Simulation summary

At the DFT (PBEsol) level, B2 RhAl in Pm-3m shows an electronic density of states near the Fermi level (within about 0.2 eV) of 0.266 states/eV per atom and a Fermi-surface average of v_F of 5.692 10⁵ m/s.

According to WC, cubic VNiSi in F-43m, #216 has an electronic density of states near the Fermi level (within about 0.2 eV) of 1.332 states/eV per atom, a Fermi-surface average of v_F of 1.412 10⁵ m/s, a spin polarization P close to the Fermi level of 78.66 % and a maximum atom-resolved spin moment of 0.728 μB.

According to DFT (PBEsol), trigonal AgCrTe2 in P-3m1, #164 has an electronic density of states near the Fermi level (within about 0.2 eV) of 0.296 states/eV per atom, a Fermi-surface average of v_F of 4.279 10⁵ m/s, a spin polarization P close to the Fermi level of 60.62 % and a maximum atom-resolved spin moment of 3.130 μB.

According to DFT (PBE), TaWSe2Te2 in P-6m2 (at 2 GPa) has an electronic density of states near the Fermi level (within about 0.2 eV) of 0.526 states/eV per atom.

According to DFT (PBE), hexagonal Ba2PtAuAs2 in P-6m2, #187 (+1.5% equibiaxial strain in (11-20), other strain components zero) has an electronic density of states near the Fermi level (within about 0.2 eV) of 0.350 states/eV per atom and a mean biaxial stress (tension positive) of 1.690 GPa.

At the WC level, tetragonal Cu2HfVO4 in P4/mmm, #123 shows an electronic density of states near the Fermi level (within about 0.2 eV) of 0.338 states/eV per atom, a spin polarization P close to the Fermi level of 33.86 % and a maximum atom-resolved spin moment of 1.956 μB.

According to vdW-DF-C09, NaS2 in P-3m1 has an electronic density of states near the Fermi level (within about 0.2 eV) of 0.785 states/eV per atom and a Fermi-surface average of v_F of 3.655 10⁵ m/s.

At the DFT (PBE) level, RhPtPb4 in I422 shows an electronic density of states near the Fermi level (within about 0.2 eV) of 0.569 states/eV per atom, an arithmetic mean of the Voigt and Reuss shear moduli of 23.77 GPa, a VRH Young's modulus of 64.62 GPa, an elastic stiffness coefficient c11 of 117.0 GPa, an elastic stiffness coefficient c12 of 54.19 GPa and an elastic stiffness coefficient c13 of 56.70 GPa.

At the DFT (PBE) level, RuCoNiSi6 in Imm2 (+0.5% biaxial strain in the (001) plane) shows an electronic density of states near the Fermi level (within about 0.2 eV) of 0.384 states/eV per atom, a ΔE vs. the undeformed cell of 0.516 meV/atom and a mean biaxial stress (tension positive) of 1.164 GPa.

According to DFT (PBEsol), orthorhombic HfZr2Ni3Al3 in Amm2, #38 (+1.5% isotropic strain within the (001) plane) has an electronic density of states near the Fermi level (within about 0.2 eV) of 0.499 states/eV per atom, a ΔE vs. the undeformed cell of 5.368 meV/atom and a mean biaxial stress (tension positive) of 3.497 GPa.

According to r2SCAN meta-GGA, monoclinic Ta2NbW2C5 in C2/m, #12 ([001] axis strained uniaxially by -0.75%) has an electronic density of states near the Fermi level (within about 0.2 eV) of 0.384 states/eV per atom, a ΔE vs. the undeformed cell of 0.840 meV/atom and an axial stress under uniaxial loading (tensile positive) of -3.229 GPa.

According to BLYP, orthorhombic KYNiO3 in Imm2, #44 (in the unit cell of KYPdO3) (remark: doubtful) has an electronic density of states near the Fermi level (within about 0.2 eV) of 0.284 states/eV per atom.

At the PW91 level, rhombohedral Ni4AuCuSn2 in R-3m, #166 (+3% isotropic strain within the (0001) plane) shows an electronic density of states near the Fermi level (within about 0.2 eV) of 0.534 states/eV per atom.

According to DFT (PBEsol), NbC in P-6m2 (on the lattice of NbN) has an electronic density of states near the Fermi level (within about 0.2 eV) of 0.713 states/eV per atom, a Fermi-surface average of v_F of 4.140 10⁵ m/s, an arithmetic mean of the Voigt and Reuss shear moduli of 131.1 GPa, a VRH Young's modulus of 351.1 GPa, an elastic stiffness coefficient c11 of 591.0 GPa and an elastic stiffness coefficient c12 of 259.5 GPa. Experimentally, unstrained NbC (Fm-3m) has a shear modulus of 182 GPa and a Young's modulus of 429 GPa (polycrystal, 300 K, nanoindentation).

At the r2SCAN meta-GGA level, A15 Mo3Ge shows an electronic density of states near the Fermi level (within about 0.2 eV) of 0.439 states/eV per atom, an arithmetic mean of the Voigt and Reuss shear moduli of 128.9 GPa, a VRH Young's modulus of 330.6 GPa, an elastic stiffness coefficient c11 of 462.2 GPa, an elastic stiffness coefficient c12 of 147.9 GPa and an elastic stiffness coefficient c44 of 113.0 GPa.

At the DFT-LDA level, tetragonal MnCoPd3Ni3 in P-4m2, #115 shows an electronic density of states near the Fermi level (within about 0.2 eV) of 1.179 states/eV per atom, a spin polarization P close to the Fermi level of -66.43 % and a maximum atom-resolved spin moment of 3.543 μB.